Tl3VSe4 in Pnma, (011) surface / r2SCAN meta-GGA / surface formation energy: 0.1 J m⁻²
Al₂Zr₅N₈ in P-3m1, trigonal / r2SCAN meta-GGA / K0: 226 GPa
Mg₆BiSbN₂ in Fm-3m, cubic / HSE06 hybrid DFT / calculated band gap: 1.4 eV
CoSbSe in Pca2₁, orthorhombic / r2SCAN meta-GGA / net magnetic moment μ: 0.0 μB per atom
MgTe₂ in Pbca, orthorhombic, temperature: 600, bands: hse06, carriers: holes, doping: 19 / strained cells' levels (r²SCAN, without spin-orbit coupling) / valence-band deformation potential: 1.6 eV
Li₂BaIr in Cmcm, orthorhombic, (131) surface plane / r²SCAN+rVV10 / E_vac − EF: 2.6 eV
AuGaO2 in P63/mmc / HSE06 hybrid DFT / calculated smallest direct gap: 2.64 eV / bandgap calculated with spin–orbit coupling (SOC): 1.00 eV
LaNi₂B₂C in I4/mmm, tetragonal / r2SCAN meta-GGA / K0: 174 GPa
C2/c FeSiO₃ clinopyroxene / r²SCAN+U / density: 3.93 g cm⁻³ / signed distance to the hull of all other phases (positive above): 3 meV/atom; vs measured: FeSiO3 (ferrosilite, orthorhombic, Pbca): density = 3.96 g/cm³
YSbO₄ in C2/c, monoclinic / r2SCAN meta-GGA / K0: 158 GPa
K3NaTa4O12 in Im-3m / r2SCAN meta-GGA / formation energy from the elements: -2.9 eV atom⁻¹
TlCu₃O₂ in I4/mmm, tetragonal / r²SCAN+U / cell volume per atom: 16 Å^3/atom
BaTe2 in I4/mmm, temperature: 600, bands: hse06, doping: 20 / r²SCAN's bands fitted to HSE06's (with spin-orbit coupling) / band gap Eg used in the calculation (HSE06 including spin–orbit interaction, overlap counted as negative): 0.94 eV
AlGe₂Si₂As in P3m1, trigonal, (01-14) surface plane / r2SCAN meta-GGA (remark: may be polar) / surface formation energy: 1.2 J m⁻²
TiW₃N₆ in P6₃/mcm, hexagonal / r2SCAN meta-GGA / cell volume per atom: 11 Å^3/atom
Ta2MoO6 in P42/mnm, (100) surface / r2SCAN meta-GGA / surface formation energy: 1.5 J m⁻²
GaAl₃As₄ in P-43m, cubic / r²SCAN, from the elastic constants / vL (polycrystal): 5.76 km/s / transverse elastic wave velocity vt of the polycrystalline material: 3.33 km/s / Debye characteristic temperature from elastic data: 385 K
CsLiBe₂I₄Cl₂ in P1, triclinic / r²SCAN, static, by perturbation theory / zero-frequency second-order non-linear optical coefficient d of the powder: 1.44 pm/V / static SHG coefficient d for parallel polarizations in the optimal direction: 2.35 pm/V
Hf2SnO6 in Pbcn / r2SCAN meta-GGA / elastic shear modulus: 86 GPa / modulus of elasticity: 226 GPa
Ti₅ON₄ in C2/m, monoclinic / anisotropic Eliashberg theory in r²SCAN / Tc (anisotropic Eliashberg, r2SCAN, any SOC correction included): 13.6 K
HfNbCu in P4/nmm, tetragonal / r2SCAN meta-GGA / calculated band gap: 0.0 eV
TiNb₂O₃ in P4/mmm, tetragonal, gap: HSE06, wavelength: 310, period: 100, width: 30, height: 150 / Meep, on r²SCAN+U / extinction ratio of the wire-grid polarizer at 310 nm: 17.9 dB / transmittance of the wire-grid polarizer at 310 nm: 54 %
CuHg₂GaTe₄ in Pmn2₁, orthorhombic / r²SCAN+rVV10 / formation energy from the elements: -0.2 eV atom⁻¹
Hf₂Zr₆Ta₂O₂₁ in Ima2, orthorhombic, (100) surface plane / r2SCAN meta-GGA / VBM depth below vacuum: 9.6 eV
Mg₂TiO₄ in Fd-3m, cubic, temperature: 300 / Boltzmann equation in PET-MAD, on a structure that the potential relaxed and DFT didn't / off-diagonal fraction κOD/κL at 300 K (phonon Boltzmann transport, MLFF): 2.70 % / relative weight of the four-phonon channel in the scattering of phonons that carry heat, from MLIP-based Boltzmann transport at 300 K: 3.1 % / phonon mean free path at 50% cumulative lattice thermal conductivity at 300 K (BTE, machine-learning potential): 59.0 nm / MLIP lattice thermal conductivity in the a direction at 300 K from the phonon BTE: 27.78 W/mK / phononic thermal conductivity κph parallel to the crystallographic b axis at 300 K from the BTE with a machine learning potential (MLP): 27.78 W/mK / κph ∥ c (300 K, BTE, ML potential): 27.78 W/mK
BiRuF₆ in R-3, rhombohedral / HSE06 hybrid DFT / optical birefringence at a wavelength of 193 nm based on the HSE06 electronic structure: 0.215 / refractive index n at 193 nm from the HSE06 band structure: 2.07
SbOF in P4/nmm, tetragonal / r²SCAN+rVV10 / formation energy from the elements: -1.8 eV atom⁻¹
Lu₂GeO₅ in Pnnm, orthorhombic / r²SCANh / net magnetic moment μ: 0.0 μB per atom
Zn2AsP in Pca21, temperature: 600, bands: hse06, carriers: electrons, doping: 19 / phonons at Γ and the response to a field (r²SCAN) / static relative permittivity supplied to AMSET: 20.8 / effective polar phonon energy: 23 meV
In₂GeTe in I-42d, tetragonal / HSE06 hybrid DFT / calculated smallest direct gap: 0.50 eV
Na₃Zr₄Se₇ in C2/m, monoclinic, (10-1) surface plane / r2SCAN meta-GGA / surface formation energy: 0.5 J m⁻²
SiS₂ in I2₁3, cubic / r2SCAN meta-GGA / cell volume per atom: 29 Å^3/atom; vs measured: SiS2 (I-42d): volume = 21.34 Å³/atom (diffraction)